DFT results

BaLuLiTe3 (space group P21/m, no. 11); HSE06; average volume per atom 33 Å^3/atom
Ni6Al5Pb (space group Cmmm, no. 65); PBEsol; average volume per atom 13 Å^3/atom
Pb2Zn2S3Te (space group Amm2); PBEsol; average volume per atom 27 Å^3/atom
NaHgPS4 (space group I-4, no. 82); r2SCAN; average volume per atom 27 Å^3/atom
tetragonal CaTiO3 (space group I4/mcm), +2.4% uniaxial strain along [100]; PBEsol; average volume per atom 11 Å^3/atom; vs experiment: unstrained CaTiO3 (I4/mcm): volume 11.76 Å³/atom (298 K, diffraction)
Ag3InGa2Se6 (space group I-4); r2SCAN; average volume per atom 26 Å^3/atom
Sc5PBi4 (space group Immm); PBEsol; average volume per atom 25 Å^3/atom
CdPb4S4Se (space group R3m); r2SCAN; average volume per atom 26 Å^3/atom